Calculated properties

Within r2SCAN, Al2NbO5 (Pnnm) is found to have an atomic volume of 12.2 Å3/atom. Within r2SCAN, monoclinic CTeO₅ (P2₁/c) is found to have an atomic volume of 15.9 Å3/atom. trigonal Mg₃Si₄(BF₄)₆F₁₆ (P3̄) was studied in r2SCAN, where its atomic volume equals 13.3 Å3/atom. Within r2SCAN+rVV10, orthorhombic Ag₃Sb (Pmmn) (NSP calculation) is found to have an atomic volume of 19.1 Å3/atom. Measurements on Ag3Sb (Pmmn) find a volume of 19.03 Å³/atom (diffraction). Within r2SCAN, YOsO4 (P2/c) is found to have an atomic volume of 12.3 Å3/atom. tetragonal NbGe₂ (I4/mmm) (NSP calculation) was studied in r2SCAN, where its atomic volume equals 16.3 Å3/atom. orthorhombic RhInSb₂ (Cmce) was studied in r2SCAN+rVV10, where its atomic volume equals 21.9 Å3/atom. Within HSE06, TlRuO4 (P21/c) is found to have an atomic volume of 12.0 Å3/atom. Within r2SCAN, orthorhombic YRhZnSi (P2₁2₁2₁) is found to have an atomic volume of 17.2 Å3/atom. Within r2SCAN+U+rVV10, triclinic CrSnSeO₄ (P1̄) is found to have an atomic volume of 13.6 Å3/atom. BaFeO2 (P3121) was studied in r2SCAN+U, where its atomic volume equals 17.0 Å3/atom. Within r2SCAN+rVV10, monoclinic La₂PNSe₄ (P2₁/c) is found to have an atomic volume of 25.7 Å3/atom. Within r2SCAN, orthorhombic CaYMnC₂ (Pnma) is found to have an atomic volume of 16.0 Å3/atom. Within r2SCAN+U+rVV10, Li7CdMn6S7Br7 (R3) is found to have an atomic volume of 23.4 Å3/atom. Within r2SCAN, orthorhombic Be₂GeON₂ (Pmc2₁) is found to have an atomic volume of 8.7 Å3/atom. Within r2SCAN+rVV10, CuSb2 (Pnnm) is found to have an atomic volume of 22.8 Å3/atom. Within r2SCAN, cubic VMnNi₂Sb₂ (F4̄3m) is found to have an atomic volume of 16.9 Å3/atom. orthorhombic Li₅CuO₃ (Cccm) was studied in r2SCAN, where its atomic volume equals 8.8 Å3/atom. Within r2SCAN+U+rVV10, orthorhombic BiGaO₃ (Pbcm) is found to have an atomic volume of 14.2 Å3/atom. Within r2SCAN, trigonal WO (P3̄m1) is found to have an atomic volume of 13.1 Å3/atom. monoclinic Nb₃C₃Sb (P2₁/m) was studied in r2SCAN, where its atomic volume equals 14.2 Å3/atom. Within r2SCAN, HfZr2N4 (Pnma) is found to have an atomic volume of 12.0 Å3/atom. Within r2SCAN, trigonal Ca₂CuGe₂As (P3m1) is found to have an atomic volume of 21.6 Å3/atom. triclinic Ag₂Cu₂O₂(SeO₃) (P1̄) was studied in r2SCAN+rVV10, where its atomic volume equals 12.7 Å3/atom. Within r2SCAN, Lu2IrO5 (C2/m) is found to have an atomic volume of 12.7 Å3/atom. Within r2SCAN, BiAl(BO3)2 (C2) is found to have an atomic volume of 13.5 Å3/atom. Within r2SCAN+U, monoclinic Sr₈V₆O₁₉ (C2) is found to have an atomic volume of 12.8 Å3/atom. Within r2SCAN+rVV10, monoclinic BiAl₂O₅ (P2₁) is found to have an atomic volume of 11.1 Å3/atom. Ag2RhCO2F6 (P-1) was studied in r2SCANh, where its atomic volume equals 16.4 Å3/atom. Mg3Ti3O8 (C2/m) was studied in r2SCAN+U, where its atomic volume equals 10.9 Å3/atom. triclinic CsCd₄Fe₅S₁₂ (P1) was studied in r2SCAN, where its atomic volume equals 24.0 Å3/atom. NiMn2O6 (P-31m) was studied in r2SCAN+U+rVV10, where its atomic volume equals 10.2 Å3/atom.